{"compound": "Sn5Ge7", "space_group": "P2", "system": "neutral Sn vacancy (site 2 of 4), 24-atom cell, Sn-rich", "method": "HSE06 hybrid DFT", "remark": "doubtful: it includes the strain energy of another functional's geometry", "formation energy [eV]": 2.9}
{"compound": "tetragonal HfPd5In4", "space_group": "P4/mmm", "system": "neutral v(In) center (next to 6 In and 8 Pd), 40-atom simulation cell, with respect to the elemental phases", "method": "PET-OMAD-S (machine-learned potential)", "formation energy [eV]": 1.6}
{"compound": "trigonal Ga5AlN3As3", "space_group": "P31m", "method": "PET-MAD-S 1.6 (machine-learned potential)", "bulk modulus [GPa]": 103}
{"compound": "LiAlO2", "space_group": "I41/amd", "system": "(110) surface, 5.5 Å film", "method": "HSE06 hybrid DFT", "electron affinity [eV]": 1.7}
{"compound": "triclinic ordered InP0.5Sb0.5", "space_group": "P1", "system": "Ge(Sb) center (site 2 of 2), 1 out of 9", "method": "DFT (PBEsol)", "remark": "doubtful", "substitution energy [eV]": 0.7}
{"compound": "La5Se4S", "space_group": "I4/mmm", "system": "(110) surface, 6.0 Å film", "method": "DFT (PBEsol)", "calculated band gap [eV]": 0.0}
{"compound": "trigonal ordered In0.875Ga0.125Te0.375Se0.625", "space_group": "P3m1", "system": "neutral v(In) center (site 1 of 7), 48-atom supercell", "method": "DFT-LDA", "remark": "doubtful", "net spin moment of the cell [μB]": 0.330, "largest spin moment on one atom [μB]": 0.049}
{"compound": "triclinic Ag2CuAsO4", "space_group": "P1", "method": "AK13", "calculated widest gap near the Fermi level [eV]": 0.552, "calculated gap between filled and empty levels [eV]": 0.552}
{"compound": "MgCoCuO4", "space_group": "Imma", "system": "neutral O vacancy (4-fold site), 28-atom cell, from the pure elements", "method": "DFT (PBEsol)", "remark": "doubtful", "formation energy [eV]": 2.7}
{"compound": "TaRh3", "system": "(0001) film, around 11 angstroms thick, outermost rhodium swapped out for copper", "method": "HSE12s", "calculated band gap [eV]": 0.0}
{"compound": "rhombohedral Sc8CS4", "space_group": "R-3m", "method": "HSE06 hybrid DFT", "density of states within about 0.4 eV of the Fermi level [states/eV per atom]": 0.409, "shear modulus (Hill average) [GPa]": 54.33, "Young's modulus (Hill average) [GPa]": 135.3, "elastic constant C11 [GPa]": 156.8, "elastic constant C12 [GPa]": 56.89, "elastic constant C13 [GPa]": 50.02}
{"compound": "Zr2Al3", "system": "(110) film, thickness ≈ 9 Å, indexed as {210} in the underlying cubic cell, Zn substituted for the outermost Al", "method": "HSE06 hybrid DFT", "work function [eV]": 3.4}
{"compound": "Hf3Ti2W", "space_group": "Cmmm", "method": "HISS", "volume [Å³ per atom]": 20}
{"compound": "hexagonal Mg3La3AuIn2 (10-10) surface", "space_group": "P-62m", "system": "thickness t = 6.6 Å", "method": "HSE03", "remark": "doubtful", "density of states within about 0.2 eV of the Fermi level [states/eV per atom]": 1.040}
{"compound": "monoclinic CdSnO3", "space_group": "P2_1/m", "method": "SG4", "calculated band gap [eV]": 1.0, "lab value": "CdSnO3 (Pnma): band gap = 3.0 eV (powder)"}
{"compound": "monoclinic Ge3Sb2SeTe5", "space_group": "Cm", "system": "neutral Ge(Te) center (site 1 of 5), 33-atom supercell", "method": "r2SCAN+SOC", "density of states within about 0.4 eV of the Fermi level [states/eV per atom]": 0.317}